First-principles data

According to TASK, tetragonal BaGe₂PdSi [I4mm] has a calculated VBM–CBM gap of 0.00 eV. At the DFT-HSE06 level, rhombohedral ScTe₂Tl [R3̄m] shows a calculated VBM–CBM gap of 0.65 eV. When unstrained BaSi2 (orthorhombic, BaSi2 type, Pnma) is measured, the band gap is 1.3 eV (300 K, indirect; one of two listed values). At the DFT-HSE06 level, orthorhombic BaSi₂ (-0.8% biaxial strain in the (010) plane) shows a calculated VBM–CBM gap of 1.35 eV. According to DFT-HSE06, rhombohedral ordered ZnS₀.₈Te₀.₂ [R3m] has a calculated VBM–CBM gap of 1.19 eV. According to evGW0@r2SCAN, cubic AuCaPSr [F4̄3m] has a calculated VBM–CBM gap of 1.01 eV. As measured, Ru (P63/mmc) has a band gap of 0 eV (hexagonal, a metal, no gap). At the DFT-HSE06 level, hcp Ru [P63/mmc] shows a calculated VBM–CBM gap of 0.00 eV. According to HISS, cubic BaCaO₆SnTi [F4̄3m] has a calculated VBM–CBM gap of 5.72 eV. According to DFT-HSE06, Zn3Y [Pm-3m] has a calculated VBM–CBM gap of 0.00 eV. At the DFT-HSE06 level, Pb3MgSe2Te2 [R3m] (on the lattice of Pb3CdSe2Te2) shows a calculated VBM–CBM gap of 1.05 eV. At the DFT-HSE06 level, hexagonal Se₂SnTa [P6̄m2] (-2.25% uniaxial strain along [1-100]) shows a calculated VBM–CBM gap of 0.00 eV. According to DFT-HSE06, rhombohedral CsLaS₂ [R3m] has a calculated VBM–CBM gap of 3.52 eV. Experiment gives unstrained CuInS2 (chalcopyrite, I-42d) a band gap of 1.55 eV. At the DFT-HSE06 level, CuAu-ordered CuInS₂ (+2% biaxial strain in the (100) plane) shows a calculated VBM–CBM gap of 1.08 eV. According to DD-RSH-CAM+SOC, monoclinic ordered K₀.₄Li₀.₆I [C2/m] (+3.6% shear strain between [001] and [010]) has a calculated VBM–CBM gap of 5.81 eV. At the DFT-HSE06 level, Cu3Au-type Ir₃Nb (+0.75% biaxial strain in the (001) plane) shows a calculated VBM–CBM gap of 0.00 eV. According to DFT-PBEsol, monoclinic BaHf₂O₆Pb [Cm] has a calculated VBM–CBM gap of 2.93 eV. Measurements on unstrained Li3O4Ta (alloy, Fm-3m) find a band gap of 4.65 eV. According to DSH, monoclinic Li₃O₄Ta [C2/m] (+2% biaxial strain in the (001) plane, other dimensions held) has a calculated VBM–CBM gap of 5.75 eV. According to DFT-r2SCAN, rhombohedral ordered Cd₀.₅Mg₀.₅Se₀.₂₅Te₀.₇₅ [R3m] has a calculated VBM–CBM gap of 1.63 eV. According to PBE0-1/3, rhombohedral PbTe₄Zn₃ [R3m] (on the lattice of HgZn3Te4) has a calculated VBM–CBM gap of 2.29 eV. According to DFT-HSE06, Au3InBi2 [I4/mmm] has a calculated VBM–CBM gap of 0.00 eV. Measurements on unstrained GaInO4Zn (R-3m) find a band gap of 3.5 eV (single crystal). At the WC level, rhombohedral GaInO₄Zn [R3m] (+1.5% uniaxial strain along [1-100]) shows a calculated VBM–CBM gap of 1.16 eV. At the DFT-HSE06 level, trigonal S₂Te₄Ti₃ [P3m1] (at 2 GPa) shows a calculated VBM–CBM gap of 0.00 eV. At the LMBJ level, triclinic Al₆AsP₃Sb₂ [P1] shows a calculated VBM–CBM gap of 1.39 eV. At the BEEF-vdW level, tetragonal AlGa₂LaMg [I4̄m2] shows a calculated VBM–CBM gap of 0.00 eV. At the DFT-HSE06 level, tetragonal Co₂MgP₂ [I4/mmm] shows a calculated VBM–CBM gap of 0.00 eV.